SevenNet-0 (machine-learned potential) run on Mg4CdZnO6 (P-3m1), -1% uniaxial strain along [11-20] finished: elastic strain energy = 0.625 meV atom⁻¹, stress along the uniaxial loading direction (positive for tension) = -1.938 GPa
LDA run on Sr3MgPtO6 (R-3c), +0.8% uniaxial strain along [1-100] finished: atomic volume = 13.0 Å³ per atom; vs measured: unstrained Sr3MgPtO6 (R-3c): volume = 13.56 Å³/atom (293 K, diffraction)
HSE run on Y3SbTe6, 2D form (remark: doubtful) finished: ionization potential (IP) = 6.40 eV
LDA run on Na2PtO2 (Immm, #71), ε_biax = +1.2% in the (001) plane finished: electron effective mass m* = 0.87 m0
MACE-MPA-0 (machine-learned potential) run on ErNbC2 (R-3m, #166) (remark: without LO-TO splitting) finished: highest-frequency Γ mode without LO–TO splitting = 564 cm-1
optB88-vdW run on Ta2MoSi6 (C222) finished: density of states N(E) averaged over approximately E_F ± 0.2 eV = 0.308 states/eV per atom
vdW-DF-C09 run on Sr2HfZrN4 (C2/m), +3% uniaxial strain along [100] (remark: doubtful: the gap is so narrow that the bands may be crossed or inverted) finished: calculated min. direct gap = 0.509 eV
r²SCAN run on potassium chromite (R-3m, #166) (remark: not the ground state) finished: atomic volume = 12.1 Å³ per atom; vs measured: volume = 11.97 Å³/atom (diffraction)
GGA-PBEsol run on α-Zr (P63/mmc) finished: density of states N(E) averaged over approximately E_F ± 0.2 eV = 1.020 states/eV per atom, average v_F = 3.344 10⁵ m/s
GGA-PBE run on Hf3NbC4 (R-3m, #166) finished: density of states N(E) averaged over approximately E_F ± 0.2 eV = 0.249 states/eV per atom
PBE0 run on SnSi2Ge3 (I-4m2, #119) finished: calculated min. direct gap = 1.467 eV
PET-OMAD-S (machine-learned potential) run on Li2SnMoO6 (R3) finished: c44 = 93.53 GPa, Hill-averaged Poisson ratio = 0.228, longitudinal sound velocity v_l (polycrystalline) = 6.702 km/s, v_t (polycrystal) = 3.977 km/s, Θ_D (elastic) = 601.1 K
GGA-PBEsol run on Sn3Ge3N8 (Pm) finished: unit cell dimension a = 8.157 angstrom, b-axis lattice constant = 3.254 angstrom, unit cell dimension c = 8.321 angstrom, theoretical density = 5.789 g/cm^3, nearest-neighbor distance averaged over all atoms = 1.910 angstrom, ∠(a, c) of the conventional cell = 117.0 degrees
PET-OMat-S (machine-learned potential) run on CoCuAl (F-43m, #216) finished: ΔH_f = 0.20 eV atom⁻¹
GGA-PBEsol run on Sr2ZrRuO6 (I4/m), -4.5% biaxial strain in the (001) plane finished: spin polarization near the Fermi level = -80.31 %, maximum local spin moment = 1.364 μ_B, elastic strain energy = 58.19 meV atom⁻¹, mean in-plane stress σ_∥ (positive = tensile) = -16.65 GPa
GGA-PBE run on MgCd2Mn3Te6 (P4/mmm) finished: density of states N(E) averaged over approximately E_F ± 0.4 eV = 0.349 states/eV per atom, spin polarization near the Fermi level = 3.27 %, maximum local spin moment = 4.338 μ_B